DFT results

compound, space group, system, method, remark, result, measured
calcium silver fluoride CaAgF₄, I4/mcm, -, PBEsol, without LO-TO splitting, highest optical phonon frequency at Γ 433 1/cm, -
Ge3C, R3m, -1.5% uniaxial strain along [11-20], r2SCAN, doubtful, room-temperature resistivity 58.6 uOhm cm, -
ZrSiO4, I41/amd, +1.5% biaxial strain in the (110) plane, r²SCAN+D3(BJ), without LO-TO splitting, highest optical phonon frequency at Γ 998 1/cm, "unstrained ZrSiO4 (zircon, tetragonal, I41/amd): highest zone-centre phonon = 1008 cm⁻¹ (Raman spectroscopy)"
hexagonal SZn, -, "[11̄00] axis strained by +2.25%, remaining dimensions unchanged", PBEsol, -, energy relative to the unstrained structure 3.390 meV/atom; uniaxial tensile stress (negative in compression) 2.738 GPa, -
InGaBi₂ intermetallic, P3m1, -, PET-OMAD-S (machine-learned potential), -, Voigt–Reuss–Hill shear modulus 14.51 GPa; E_VRH 38.40 GPa; stiffness matrix element C11 55.00 GPa; stiffness matrix element C12 29.63 GPa; stiffness matrix element C13 21.25 GPa; stiffness matrix element C33 72.18 GPa, -
AuBO2, C2/c, -, PBEsol0, -, theoretical bandgap energy 3.77 eV, -
Al₃Bi₂GaN₂, Cmm2, -, r2SCAN, -, volumetric mass density 6.216 g/cc; average nearest-neighbor distance ⟨d_NN⟩ 2.192 angstrom; a 6.356 angstrom; cell length b 8.379 angstrom; lattice parameter c 5.986 angstrom; mean bond length between the Bi site and its 5 nearest neighbours 2.930 angstrom, -
chalcopyrite As₂CdSi, -, shear strain of +3% between the [110] and [001] directions, PBEsol, without LO-TO splitting, highest optical phonon frequency at Γ 382 1/cm, -